β-TeO3 by DFT-HSE06 -> theoretical band-gap energy 3.01 eV; vs experiment: band gap 3.25 eV (VF3-type rhombohedral (phase I, beta-TeO3), powder)
tetragonal CsRb2MnO4 (space group I-4, No. 82), at the lattice parameters of CsRb2ReO4 by GW (G0W0 from r²SCAN) -> theoretical band-gap energy 3.24 eV
orthorhombic BeHgCuTe3 (space group Imm2, No. 44) by DFT-HSE06 -> theoretical band-gap energy 0.00 eV
triclinic Cu2ZnBr2I2 (space group P1, No. 1) by RS-DDH -> theoretical band-gap energy 3.32 eV
monoclinic Rb2SrSn2S4 (space group C2/m, No. 12), ε_biax = +1% in the (001) plane by r²SCAN+rVV10 -> theoretical band-gap energy 1.05 eV
monoclinic Sc2GeSe4 (space group C2/m, No. 12) by SCAN0 -> theoretical band-gap energy 1.81 eV
orthorhombic In3GaTe4 (space group Pmmm, No. 47) by DFT-PBEsol -> theoretical band-gap energy 0.00 eV
tetragonal Pu3Al (space group P4mm, No. 99), ε_biax = +3.6% in the (001) plane by DFT-HSE06 -> theoretical band-gap energy 0.00 eV